Ti5HfN6 [P-6m2, No. 187] by MACE-MPA-0 (machine-learned potential) → c44 132.3 GPa, Poisson's ratio from the Hill-averaged bulk and shear moduli 0.232, longitudinal sound velocity v_l (polycrystalline) 8.383 km/s, polycrystalline transverse sound velocity 4.951 km/s, Debye temperature derived from elastic moduli 762.0 K
AlLi2Ti [Fm-3m, No. 225] by RPBE → c44 71.73 GPa, Poisson's ratio from the Hill-averaged bulk and shear moduli 0.193, longitudinal sound velocity v_l (polycrystalline) 6.996 km/s, polycrystalline transverse sound velocity 4.314 km/s, Debye temperature derived from elastic moduli 568.7 K
Co3Nb3GeSi2 [P-6, No. 174] by SevenNet-l3i5 (machine-learned potential) → c44 105.6 GPa, Poisson's ratio from the Hill-averaged bulk and shear moduli 0.345, longitudinal sound velocity v_l (polycrystalline) 6.257 km/s, polycrystalline transverse sound velocity 3.044 km/s, Debye temperature derived from elastic moduli 423.8 K
face-centered cubic aluminum by PBE → c44 39.81 GPa [measured: C44 = 28.4 GPa (cubic, single crystal)]
AlGa2N3 [P3m1] by MACE-MPA-0 (machine-learned potential) → c44 87.46 GPa, Poisson's ratio from the Hill-averaged bulk and shear moduli 0.243, H_V (empirical estimate) 15.18 GPa, longitudinal sound velocity v_l (polycrystalline) 7.622 km/s, polycrystalline transverse sound velocity 4.443 km/s, Debye temperature derived from elastic moduli 653.3 K
Zn2HgSeTe2 [P3m1] by WC (remark: doubtful) → c44 13.97 GPa, Poisson's ratio from the Hill-averaged bulk and shear moduli 0.366, longitudinal sound velocity v_l (polycrystalline) 3.330 km/s, polycrystalline transverse sound velocity 1.531 km/s, Debye temperature derived from elastic moduli 167.3 K
Pt [Fm-3m] by PBEsol → c44 77.91 GPa [measured: C44 = 77 GPa (extrapolated to 0 K)]
PtRhRu2 [P3m1, No. 156] by SevenNet-0 (machine-learned potential) → c44 41.80 GPa, Poisson's ratio from the Hill-averaged bulk and shear moduli 0.408, longitudinal sound velocity v_l (polycrystalline) 4.807 km/s, polycrystalline transverse sound velocity 1.895 km/s, Debye temperature derived from elastic moduli 262.1 K
Sc2InAl2N5 [R-3m] by PET-MAD-S 1.6 (machine-learned potential) → c44 142.5 GPa, Poisson's ratio from the Hill-averaged bulk and shear moduli 0.221, longitudinal sound velocity v_l (polycrystalline) 8.942 km/s, polycrystalline transverse sound velocity 5.352 km/s, Debye temperature derived from elastic moduli 810.0 K
Ga2La [P6/mmm, No. 191], at the lattice parameters of YGa2 by MACE-MPA-0 (machine-learned potential) → c44 66.76 GPa, Poisson's ratio from the Hill-averaged bulk and shear moduli 0.283, longitudinal sound velocity v_l (polycrystalline) 4.494 km/s, polycrystalline transverse sound velocity 2.473 km/s, Debye temperature derived from elastic moduli 296.7 K
Zr3CN [R3c, No. 161] by PET-OMat-S (machine-learned potential) → c44 95.51 GPa, Poisson's ratio from the Hill-averaged bulk and shear moduli 0.269, longitudinal sound velocity v_l (polycrystalline) 6.772 km/s, polycrystalline transverse sound velocity 3.807 km/s, Debye temperature derived from elastic moduli 511.6 K
HgAc4CuGe2 [R-3m, No. 166] by PET-OMat-S (machine-learned potential) → c44 16.84 GPa, Poisson's ratio from the Hill-averaged bulk and shear moduli 0.349, longitudinal sound velocity v_l (polycrystalline) 2.776 km/s, polycrystalline transverse sound velocity 1.335 km/s, Debye temperature derived from elastic moduli 143.9 K
AgCoNiAl3 [P3m1] by PET-OMat-S (machine-learned potential) → c44 48.46 GPa, Poisson's ratio from the Hill-averaged bulk and shear moduli 0.336, longitudinal sound velocity v_l (polycrystalline) 5.588 km/s, polycrystalline transverse sound velocity 2.774 km/s, Debye temperature derived from elastic moduli 390.8 K
α-hafnium by PET-MAD-S 1.6 (machine-learned potential) → c44 42.25 GPa, Poisson's ratio from the Hill-averaged bulk and shear moduli 0.248, longitudinal sound velocity v_l (polycrystalline) 3.331 km/s, polycrystalline transverse sound velocity 1.928 km/s, Debye temperature derived from elastic moduli 225.6 K [measured: C44 = 55.7 GPa (hexagonal, single crystal, 293 K), Poisson's ratio = 0.289 (hcp), longitudinal speed of sound = 3840 m/s (polycrystal), transverse speed of sound = 2 km/s (hcp), Debye temperature = 252 K (99.96% purity)]
ordered Cs0.5Rb0.5Au [P4/mmm, No. 123] by PET-OMat-S (machine-learned potential) → c44 6.61 GPa
phosphorus pentafluoride [I4/m, No. 87] by PET-OMat-S+D3(BJ) (machine-learned potential) → c44 14.44 GPa, Poisson's ratio from the Hill-averaged bulk and shear moduli 0.237
WHfC [P3m1, No. 156] by PET-OMat-S (machine-learned potential) → c44 91.01 GPa, Poisson's ratio from the Hill-averaged bulk and shear moduli 0.297, longitudinal sound velocity v_l (polycrystalline) 4.936 km/s, polycrystalline transverse sound velocity 2.654 km/s, Debye temperature derived from elastic moduli 364.8 K
rhombohedral graphite (C) [R-3m], started as R-3m (form 1) by LDA → c44 6.17 GPa, Poisson's ratio from the Hill-averaged bulk and shear moduli 0.212 [measured: C (diamond, Fd-3m): Poisson's ratio = 0.07 (298 K)]
wurtzite gallium nitride by PET-MAD-S 1.6 (machine-learned potential) → c44 93.66 GPa, Poisson's ratio from the Hill-averaged bulk and shear moduli 0.257, H_V (empirical estimate) 16.53 GPa, longitudinal sound velocity v_l (polycrystalline) 7.398 km/s, polycrystalline transverse sound velocity 4.231 km/s, Debye temperature derived from elastic moduli 622.4 K [measured: C44 = 105 GPa (single crystal, 300 K), Poisson's ratio = 0.23 (wurtzite), Knoop hardness = 10.8 GPa (wurtzite, 300 K), longitudinal speed of sound = 7.799 km/s (single crystal, average of measured single-crystal elastic constants), transverse speed of sound = 4.444 km/s (single crystal, average of measured single-crystal elastic constants), Debye temperature = 600 K (wurtzite)]
ordered Hg0.5Zn0.5S0.75Se0.25 [P3m1, No. 156] by SevenNet-0 (machine-learned potential) → c44 11.26 GPa, Poisson's ratio from the Hill-averaged bulk and shear moduli 0.371, longitudinal sound velocity v_l (polycrystalline) 3.477 km/s, polycrystalline transverse sound velocity 1.576 km/s, Debye temperature derived from elastic moduli 182.6 K
ordered Mg0.25Hg0.25Zn0.5S [P3m1, No. 156] by PET-OMat-S (machine-learned potential) → c44 21.18 GPa
Au3CsSbCl [P3m1, No. 156] by PET-MAD-S 1.6+D3(BJ) (machine-learned potential) (remark: doubtful: it relaxed to a cell whose proportions differ from the given one's by over 8%) → c44 8.63 GPa
Mn2ScLuO6 [P-3m1, No. 164] by PET-OMat-S (machine-learned potential) → c44 96.33 GPa
fluorite-type cobalt disilicide by PBE → c44 84.24 GPa [measured: C44 = 84 GPa (single crystal, 298 K, ultrasonic)]
ScTaMnCo [P4mm] by PET-OMat-S (machine-learned potential) → c44 56.25 GPa, Poisson's ratio from the Hill-averaged bulk and shear moduli 0.301, longitudinal sound velocity v_l (polycrystalline) 5.098 km/s, polycrystalline transverse sound velocity 2.720 km/s, Debye temperature derived from elastic moduli 368.2 K
Co6FeMn [P4/mmm, No. 123] by PET-OMat-S (machine-learned potential) → c44 119.3 GPa, Poisson's ratio from the Hill-averaged bulk and shear moduli 0.191, longitudinal sound velocity v_l (polycrystalline) 4.795 km/s, polycrystalline transverse sound velocity 2.964 km/s, Debye temperature derived from elastic moduli 437.1 K
NiTiGe half-Heusler by PBEsol → c44 99.96 GPa
ordered InSe0.25S0.75 [P3m1, No. 156] by PET-OMat-S+D3(BJ) (machine-learned potential) → c44 9.60 GPa, Poisson's ratio from the Hill-averaged bulk and shear moduli 0.283
Mn2PCl [P3m1, No. 156] by PET-OMat-S (machine-learned potential) (remark: not the ground state) → c44 20.67 GPa, Poisson's ratio from the Hill-averaged bulk and shear moduli 0.239, longitudinal sound velocity v_l (polycrystalline) 4.853 km/s, polycrystalline transverse sound velocity 2.842 km/s, Debye temperature derived from elastic moduli 375.9 K
PtPdFe2 [P3m1, No. 156] by EAM (force field) → c44 44.61 GPa, Poisson's ratio from the Hill-averaged bulk and shear moduli 0.363, longitudinal sound velocity v_l (polycrystalline) 4.238 km/s, polycrystalline transverse sound velocity 1.962 km/s, Debye temperature derived from elastic moduli 279.0 K
InSbSeTe2 [R3m, No. 160] by PET-OMat-S+D3(BJ) (machine-learned potential) → c44 8.50 GPa
bcc tungsten by PBEsol → c44 150.2 GPa, Poisson's ratio from the Hill-averaged bulk and shear moduli 0.293, longitudinal sound velocity v_l (polycrystalline) 5.245 km/s, polycrystalline transverse sound velocity 2.837 km/s, Debye temperature derived from elastic moduli 376.2 K [measured: C44 = 160.83 GPa (cubic, single crystal, 297 K), Poisson's ratio = 0.28 (bulk), longitudinal speed of sound = 5220 m/s (298 K, annealed), transverse speed of sound = 2870 m/s (bcc), Debye temperature = 400 K (calorimetric, low-temperature limit)]